With r2SCAN+D3(BJ), we obtain for Zr3Pt4As4 [No. 121] a lowest optical phonon frequency at Γ (imaginary shown as negative) of 82.06 cm⁻¹. Calculations on Ba5In [No. 123] (+1% uniaxial strain along [100]) with GGA-PBEsol yield a DOS within ~0.2 eV of EF of 1.514 states/eV per atom, a strain-induced change in total energy of 0.339 meV/atom and a longitudinal stress in uniaxial tension (+) or compression (−) of 0.212 GPa. Calculations on Cr6InP [No. 200] with HSEsol yield a bulk modulus K of 203 GPa. Calculations on BaRh3Zn2 [No. 191] (-3.6% biaxial strain in the (0001) plane, other dimensions held) with LDA (remark: doubtful: the average over energy may be far from the value at the Fermi level itself, and can even change the other way) yield a DOS within ~0.2 eV of EF of 0.997 states/eV per atom. Calculations on BaSbO3 [No. 12] with r²SCAN (remark: doubtful) yield a conduction-band effective mass of 0.27 mₑ. Calculations on Sr2IrPtGa4 [No. 38] with PET-MAD-S 1.6 (machine-learned potential) yield a bulk modulus K of 60 GPa. Calculations on Ga2STe2 [No. 44] (+1.5% biaxial strain in the (100) plane) with r²SCAN yield a mean atomic volume of 30.0 Å³/atom. Calculations on Y2SeH4 [No. 166] with LDA (remark: doubtful: it includes the strain energy of another functional's geometry) yield a formation energy of -1.16 eV per atom. Calculations on BaSr4Y4 [No. 139] with PET-OMat-S (machine-learned potential) yield a mean atomic volume of 42.7 Å³/atom. Calculations on CdMgSeTe [No. 160] with PBE0 yield a calculated Eg (direct) of 2.460 eV. Calculations on HfSnTe4 [No. 164] (at 4 GPa) with r2SCAN+D3(BJ) yield a ΔV/V of -10.73 %. With r2SCAN-L, we obtain for MnIn2SnO6 [No. 146] (+1.5% biaxial strain in the (10-10) plane) a DOS within ~0.2 eV of EF of 0.176 states/eV per atom, a spin polarization near EF of 97.47 % and a largest local magnetic moment (spin contribution) of 4.505 μB. Calculations on Sr2MgAg4Ga3 [No. 115] with optB86b-vdW yield a DOS within ~0.2 eV of EF of 0.525 states/eV per atom. With rev-vdW-DF2, we obtain for PtZrSnSe6 [P-31c] a mean atomic volume of 24.8 Å³/atom. Calculations on CsPbBr3 [Cmcm] (-2% uniaxial strain along [100]) with GGA-PBEsol yield a mean atomic volume of 36.9 Å³/atom. Experiment gives unstrained CsPbBr3 (Pnma) a volume of 39.66 Å³/atom (293 K, diffraction). With GGA-PBEsol, we obtain for TaMoRh8 [Cmmm] (+2% biaxial strain in the (001) plane) a mean atomic volume of 14.3 Å³/atom. With GGA-PBEsol, we obtain for Fe3PtNi4 [No. 47] (-0.5% uniaxial strain along [100]) an a-axis lattice constant of 2.542 Å, a b of 5.037 Å, a c of 7.126 Å, a crystal density of 10.87 g cm⁻³, an average nearest-neighbor distance ⟨dNN⟩ of 2.486 Å and a minimum first-shell distance around Ni of 2.473 Å. With r2SCAN+rVV10, we obtain for WOCl2 [C2/m] (at 6 GPa) a DOS within ~0.2 eV of EF of 0.225 states/eV per atom. Calculations on CdCr2Si2O8 [No. 165] with PBE+U yield an a-axis lattice constant of 5.157 Å and a c of 15.60 Å. Calculations on NbPtAg3Pd [No. 1] with LAK (remark: doubtful: it includes the strain energy of another functional's geometry) yield a formation energy of 0.01 eV per atom. Calculations on HfTiRhAg3 [No. 99] with BLYP yield a calculated band gap of 0.00 eV. Calculations on MnIr2Zn [No. 166] with r²SCAN yield a DOS within ~0.4 eV of EF of 0.523 states/eV per atom and a largest local magnetic moment (spin contribution) of 3.536 μB. Calculations on Ti3Ni3PtAs4 [No. 8] with r²SCAN yield a formation energy of -0.78 eV per atom. With SevenNet-0 (machine-learned potential), we obtain for V2CrRuN4 [No. 156] a mean atomic volume of 9.0 Å³/atom. Calculations on Ag4Au4Al [Cm] (+2% biaxial strain in the (001) plane) with HSE yield a DOS within ~0.2 eV of EF of 0.250 states/eV per atom, a strain-induced change in total energy of 3.912 meV/atom and an average in-plane stress (σxx + σyy)/2 (tensile > 0) of 1.480 GPa. Calculations on Mg3RuPd2Ge3 [No. 189] with r²SCAN yield a formation energy of -0.45 eV per atom. With r²SCAN, we obtain for Ta3Ti2W3 [No. 71] (-1.6% uniaxial strain along [001]) a DOS within ~0.2 eV of EF of 1.020 states/eV per atom, a strain-induced change in total energy of 2.709 meV/atom and a longitudinal stress in uniaxial tension (+) or compression (−) of -2.974 GPa. Calculations on Ru2As3P [Pm] (-1.2% biaxial strain in the (001) plane) with r2SCAN0 yield a calculated band gap of 1.74 eV. Calculations on SnBi4S7 [No. 8] (-4.5% uniaxial strain along [100]) with GLLB-SC yield a calculated band gap of 0.99 eV. With HSE, we obtain for SrPS4 [P-1] a calculated Eg (direct) of 3.395 eV and a harmonic average of the effective mass of holes over crystal directions of 0.750 mₑ. With PET-MAD-S 1.6 (machine-learned potential), we obtain for TiNbZn4 [No. 216] a lowest optical phonon frequency at Γ (imaginary shown as negative) of 95.78 cm⁻¹. With optB88-vdW, we obtain for Nb3InO9 [P6mm] a DOS within ~0.4 eV of EF of 0.434 states/eV per atom.